| Compound | Space group | Functional | Remark | Frequency-pressure slope of the highest phonon mode [cm-1/GPa] | Grüneisen constant of the highest-frequency vibration | min. Grüneisen γ (modes ≥ 50 cm-1) | Bulk modulus of elasticity [GPa] | measured |
|---|---|---|---|---|---|---|---|---|
| HgCdTe2 | P-4m2 | r2SCAN+rVV10 | - | 6.9 | 2.00 | 1.5 | 43 | - |
| Ga₂Te₅ | C2/m, no. 12 | r2SCAN+rVV10 | - | 2.3 | 0.17 | -0.2 | 19 | - |
| antiperovskite Ti₃InC | - | r2SCAN | - | 6.7 | 1.65 | 1.15 | 157 | - |
| ScCo2Sn | Fm-3m | r2SCAN | - | 3.1 | 1.47 | 1.47 | 126 | - |
| BaCa(O2)2 | P-1 | r2SCAN | - | 6.8 | 0.59 | -0.05 | 81 | - |
| RuSb | Pnma | r2SCAN | - | 2.9 | 1.91 | 1.4 | 154 | - |
| ZnPdPt2O6 | Cmmm | r2SCAN | - | 5.1 | 1.50 | 0.5 | 216 | - |
| CaPd₂As₂ | I4/mmm, no. 139 | r2SCAN | - | 7.5 | 2.99 | 1.96 | 97 | - |
| ordered ZnSe₀.₈₇₅S₀.₁₂₅ | F4̄3m, no. 216 | r2SCAN | - | 7.4 | 1.77 | -1.3 | 67 | - |
| zinc-blende CdSe | F-43m | r2SCAN+rVV10 | - | 5.6 | 1.80 | 1.8 | 54 | CdSe (P63mc): bulk modulus 53.4 GPa |
| Ta2Se3 | P21/m | r2SCAN | - | 3.1 | 0.71 | 0.35 | 65 | - |
| stannite Cu₂ZnGeSe₄ | I4̄2m, no. 121 | r2SCAN | - | 4.9 | 1.26 | -1.5 | 68 | - |
| Zn2Si2AsP3 | C2 | r2SCAN | - | 7.2 | 1.33 | -0.7 | 89 | - |
| EuPtSi | P2₁3, no. 198 | r2SCAN | - | 6.0 | 1.39 | -0.2 | 93 | - |
| Li₂RhIn | F4̄3m, no. 216 | r2SCAN | - | 6.0 | 1.22 | 1.22 | 78 | - |
| Sc₆RhTe₂ | P6̄2m, no. 189 | r2SCAN | In frozen waves, with the same functional and other k-points, the mode nearest to the one at 32 cm⁻¹ lies at 27i, so that frequency is doubtful | 4.0 | 1.21 | 1.0 | 77 | - |
| Cu₃Si | I4/mmm, no. 139 | r2SCAN | - | 3.8 | 2.13 | 2.0 | 162 | - |
| RbAsO₂ | Pbcm, no. 57 | r2SCAN | - | 5.6 | 0.12 | 0.07 | 18 | - |
| Sr₃NiPtO₆ | R3̄c, no. 167 | r2SCAN+U | - | 4.7 | 0.89 | 0.74 | 121 | - |
| 3R-CuScO₂ | - | r2SCAN | - | 5.4 | 1.11 | -0.3 | 143 | - |
| Ni₃Sn₄ | C2/m, no. 12 | r2SCAN | - | 4.2 | 1.95 | 1.4 | 111 | - |
| ScPtSn | P-62m | r2SCAN | - | 3.7 | 1.95 | 1.1 | 126 | - |
| CrB₂ | P6₃/mmc, no. 194 | r2SCAN | - | 5.1 | 1.39 | 1.12 | 284 | CrB2 (P6/mmm): bulk modulus 230 GPa (powder, high-pressure X-ray diffraction) |
| CdBeO2 | I-42d | r2SCAN | - | 7.8 | 1.63 | 0.17 | 145 | - |
| ZrVF₆ | Fm3̄m, no. 225 | r2SCAN+U | - | 9.1 | 1.18 | -0.9 | 82 | - |
| LiAlSe2 | Pna21 | r2SCAN | - | 6.1 | 0.63 | -0.7 | 40 | - |
| LaAuO₃ | Pbcm, no. 57 | r2SCAN | - | 4.1 | 0.69 | 0.1 | 111 | - |
| FeAl(BO₃)₂ | R3̄, no. 148 | r2SCAN+U | - | 4.0 | 0.66 | -0.15 | 205 | - |
| Sr₃NiIrO₆ | R3̄c, no. 167 | r2SCAN+U | - | 4.6 | 0.86 | 0.64 | 120 | - |
| BaSrNF | R3m, no. 160 | r2SCAN | - | 7.0 | 0.81 | 0.81 | 51 | - |
| anti-ThCr2Si2-type La₂BiO₂ | - | r2SCAN | - | 6.5 | 0.94 | 0.72 | 63 | - |
| tetragonal LaVO₄ | I4₁/amd, no. 141 | r2SCAN | - | 6.1 | 0.76 | -10.1 | 111 | LaVO4 (I41/amd): bulk modulus 93 GPa (nanostructure, high-pressure XRD) |